Calculations on Cd3Se2Te (Pmm2) with M05 yield a calculated E_gap of 2.4 eV.
Calculations on Ba2CaWO6 (C2/m) (+2% uniaxial strain along [001]) with HSE yield a calculated E_gap of 4.3 eV. In experiments on unstrained Ba2CaWO6 (I4/m), the optical gap is 3.6 eV (at room temperature, from the onset of optical absorption).